First-principles data

hexagonal Na3Sb [P6_3/mmc, no. 194] by DFT (r2SCAN) -> lattice parameter a 5.327 Å, c 9.488 Å, density 2.717 g/cm^3, average distance from each atom to its closest neighbor 3.116 Å [experimental value: a = 5.36, c = 9.5 Å (α, hexagonal), density = 2.67 g/cm³ (hexagonal, calculated density)]
Ta3Ru2Al [P4/mmm] by DFT (PBEsol) -> lattice parameter a 2.969 Å, c 10.88 Å, density 13.36 g/cm^3, average distance from each atom to its closest neighbor 2.734 Å
layered LiCoO2 [R-3m] by DFT (PBEsol) -> lattice parameter a 2.815 Å, c 13.80 Å, density 5.149 g/cm^3, average distance from each atom to its closest neighbor 1.951 Å, shortest bond length from Co to its first coordination sphere 1.908 Å, maximum first-shell Co–neighbour separation r_max 1.908 Å [experimental value: a = 2.815, c = 14.05 Å, density = 5.03 g/cm³]
TiSb2 [I4/mcm, no. 140] by DFT (PBEsol) -> lattice parameter a 6.635 Å, c 5.714 Å, density 7.694 g/cm^3, average distance from each atom to its closest neighbor 2.866 Å [experimental value: a = 6.654, c = 5.806 Å (C16)]
Al [Fm-3m] by DFT (PBEsol) -> lattice parameter a 4.018 Å, density 2.762 g/cm^3, average distance from each atom to its closest neighbor 2.841 Å, average distance d_avg from Al to the 12 nearest atoms 2.841 Å [experimental value: a = 4.05 Å, density = 2.7 g/cm³ (fcc)]
wurtzite ZnTe [P63mc] by DFT (PBEsol) -> lattice parameter a 4.269 Å, c 7.029 Å, density 5.776 g/cm^3, average distance from each atom to its closest neighbor 2.620 Å, shortest bond length from Zn to its first coordination sphere 2.620 Å, maximum first-shell Zn–neighbour separation r_max 2.626 Å [experimental value: a = 4.31, c = 7.09 Å (wurtzite, 298 K); ZnTe (F-43m): density = 5.7 g/cm³ (300 K)]
GaAl2PAs2 [P3m1, no. 156] by DFT (PBEsol) -> lattice parameter a 3.964 Å, c 9.702 Å, density 3.830 g/cm^3, average distance from each atom to its closest neighbor 2.411 Å
half-Heusler YNiSb by DFT (PBEsol) -> lattice parameter a 6.271 Å, density 7.256 g/cm^3, average distance from each atom to its closest neighbor 2.715 Å, shortest bond length from Y to its first coordination sphere 2.715 Å, maximum first-shell Y–neighbour separation r_max 2.715 Å [experimental value: a = 6.312 Å (diffraction)]